Computed values

[r2SCAN, from the optical spectrum] orthorhombic PdCd₂ (Pnma), wavelength: 633, thickness: 10: intraband plasma energy ħω_p = 6.70 eV
[r2SCAN] rhombohedral ordered Na₀.₇₅Li₀.₂₅F (R3̄m): net spin moment = 0.0 μB per atom
[HSE06] ThZrN2I2 (Pmmn): calculated minimum direct energy gap = 1.77 eV, calculated band gap including spin-orbit coupling = 1.51 eV
[DD-r2SCANH with spin-orbit coupling] Na6ZrO5 (I4mm): calculated E_gap = 5.9 eV
[r2SCAN] orthorhombic LaYSi₂H₂ (Amm2): crystal density = 4.76 g/cm^3, E_compound − E_competing phases = 10 meV atom⁻¹, cohesive energy = 4.46 eV atom⁻¹, electronic DOS g(E_F) = 0.14 per eV per atom
[r2SCAN] monoclinic Ba₈SrTe₃O₁₈ (P2₁/c): cell volume per atom = 16 Å³ per atom
[r2SCAN] trigonal Mg₃Ga₂N₄ (P3̄m1): ΔH_f = -0.7 eV atom⁻¹
[r2SCAN] monoclinic Pb₂VO₂(SeO₃)₂Cl (P2₁): ΔH_f = -1.5 eV atom⁻¹
[r2SCAN+rVV10] α-Sr₃(PO₄)₂ (R3̄m) (remark: without LO-TO splitting): ω_max(Γ) = 1073 1/cm [measured: highest zone-centre phonon = 1071 cm⁻¹ (powder, Raman)]
[r2SCAN] tetragonal AgPb₂ (I4/mcm): ΔH_f = 0.0 eV atom⁻¹
[r2SCAN+rVV10] tetragonal CaSnS₂ (P4/mmm): net spin moment = 0.0 μB per atom
[rev-vdW-DF2] orthorhombic HfTe₃ (Pmmn): crystal density = 7.99 g/cm^3, E_compound − E_competing phases = -5 meV atom⁻¹, electronic DOS g(E_F) = 0.32 per eV per atom
[r2SCAN] alpha-Bi₂Ti₄O₁₁: ΔH_f = -2.8 eV atom⁻¹
[HSE06] tetragonal K₂CdI₂F₂ (I4/mmm): calculated minimum direct energy gap = 3.74 eV
[r2SCAN+rVV10] rhombohedral ordered In₀.₅Al₀.₅Sb (R3m): cell volume per atom = 32 Å³ per atom
[r2SCAN+rVV10] tetragonal SrTh₂N₂F₄ (I4/mmm) (remark: without LO-TO splitting): ω_max(Γ) = 620 1/cm
[PBE] cubic Y₃CdTe₄ (Pm3̄m): cell volume per atom = 30 Å³ per atom
[r2SCAN] trigonal Mg₃Cd₂N (P3̄m1): crystal density = 4.77 g/cm^3, E_compound − E_competing phases = 66 meV atom⁻¹, cohesive energy = 2.38 eV atom⁻¹, electronic DOS g(E_F) = 0.28 per eV per atom
[r2SCAN] AlB2-type MgB₂: phonon-limited resistivity along the most conductive direction at room temperature = 6.28 μΩ·cm, ρ_max/ρ_min over crystal directions = 1.04, phonon-limited resistivity at 77 K from the Ziman formula (r2SCAN) = 0.08 μΩ·cm, phonon-limited (1/ρ)(dρ/dT) at room temperature from r2SCAN = 0.64 % per K, electron transport lifetime τ_tr at room temperature (Drude model, r2SCAN) = 15.1 fs, r2SCAN plasma frequency = 7.10 eV [measured: plasma energy = 6.3 eV (roughly, along c, from the spectral weight below 1.7 eV, at room temperature, by ellipsometry and reflectivity, on a single crystal)]
[r2SCAN] orthorhombic SrHfO₃ (Pnma): ε_inf = 4.08, lowest optical phonon frequency ω_opt(Γ) = 88 1/cm, maximum zone-center phonon frequency with LO-TO splitting = 813 1/cm, average frequency of the IR-active modes = 169 1/cm
[r2SCAN] hexagonal ordered K₀.₅Li₀.₅ZnAs (P6̄m2): crystal density = 3.93 g/cm^3, cohesive energy = 2.37 eV atom⁻¹
[HSE06] CaSnP2 (I-42d): calculated E_gap = 2.0 eV
[r2SCAN] orthorhombic AgCu₂PSe₄ (Pmn2₁), temperature: 300: relative weight of four-phonon processes in the scattering of heat-conducting phonons at room temperature (r2SCAN Boltzmann transport) = 22 %, mean free path above which phonons carry half of the heat at room temperature (Boltzmann transport, r²SCAN) = 33.4 nm
[r2SCAN] tetragonal YTiGeH (I4/mmm) (remark: the magnetic order is undecided): net spin moment = 0.2 μB per atom
[r2SCAN] rhombohedral ordered Hf₀.₅Ti₀.₅C (R3̄m): cell volume per atom = 11 Å³ per atom
[r2SCAN+rVV10] monoclinic TiSiS₄ (C2/m): ΔH_f = -1.1 eV atom⁻¹
[PBEsol] orthorhombic La₇RuPt₂ (Cmc2₁): crystal density = 8.55 g/cm^3, electronic DOS g(E_F) = 1.07 per eV per atom
[r2SCAN] hexagonal Ti₂SiP (P6₃/mmc): cell volume per atom = 16 Å³ per atom
[r2SCAN+rVV10] hexagonal BiTaS₂ (P6̄m2): localized surface plasmon resonance quality factor −ε_1/ε_2 at 633 nm = 0.17, R at 633 nm = 46 %
[r2SCAN, quasi-harmonic to first order] tetragonal NaPd₂In (I4/mmm): α_V/3 at room temperature (r2SCAN) = 19.4 ppm/K, average Grüneisen parameter at room temperature (r2SCAN) = 2.30, (∂P/∂T)_V at room temperature (r2SCAN) = 5.36 MPa/K
[r2SCAN+D4] monoclinic Hg₂SO₄ (P2/c): conduction-band effective mass = 0.41 mₑ
[HSE06] tetragonal Pd₂SBr₂ (I4₁/amd): calculated minimum direct energy gap = 2.31 eV